DFT (r2SCAN) run on half-Heusler TiCoAs [F-43m], at 16 GPa (remark: without LO-TO splitting) finished: top zone-centre optical mode = 333 1/cm
r2SCAN+D3(BJ) run on Sc4Se3SCl4 [Fmm2], -1% biaxial strain in the (001) plane (remark: without LO-TO splitting) finished: top zone-centre optical mode = 336 1/cm
rev-vdW-DF2 run on Mg₂SCl₂ [No. 166] (remark: without LO-TO splitting) finished: top zone-centre optical mode = 377 1/cm
DFT (PBEsol) run on GaAu₃Ba₂ [No. 25] (remark: without LO-TO splitting) finished: top zone-centre optical mode = 181 1/cm
DFT (PBEsol) run on wurtzite InSb [P63mc] (remark: without LO-TO splitting) finished: top zone-centre optical mode = 175 1/cm; vs experimental value: InSb (zincblende, F-43m): highest zone-centre phonon = 179.6 cm⁻¹ (300 K, polarized micro-Raman)
PET-OMat-S (machine-learned potential) run on TaW3Mo4 [Pmmm], +0.75% biaxial strain in the (100) plane (remark: without LO-TO splitting) finished: top zone-centre optical mode = 249 1/cm
DFT (PBEsol) run on iron sulfarsenide [No. 14], 3 GPa (remark: without LO-TO splitting) finished: top zone-centre optical mode = 484 1/cm
PET-OMat-S (machine-learned potential) run on MoW₂GeC₄ [No. 156], (11-20) plane strained biaxially by -1% (remark: without LO-TO splitting) finished: top zone-centre optical mode = 716 1/cm
DFT (PBEsol) run on HgCd₂MgS₄ [No. 121], (001) plane strained biaxially by -0.5% (remark: without LO-TO splitting) finished: top zone-centre optical mode = 345 1/cm
DFT (PBEsol) run on 15R-zinc(II) sulfide, (0001) plane strained biaxially by +0.8% (remark: without LO-TO splitting) finished: top zone-centre optical mode = 334 1/cm; vs experimental value: unstrained ZnS (F-43m): highest zone-centre phonon = 277 cm⁻¹ (Raman scattering at room temperature)
DFT (PBEsol) run on Fe2CuAl3 [P4/mmm], +0.75% uniaxial strain along [110] (remark: without LO-TO splitting) finished: top zone-centre optical mode = 381 1/cm
PET-MAD-S 1.6 (machine-learned potential) run on Ga₂Pt₂ScSr [No. 164] (remark: without LO-TO splitting) finished: top zone-centre optical mode = 224 1/cm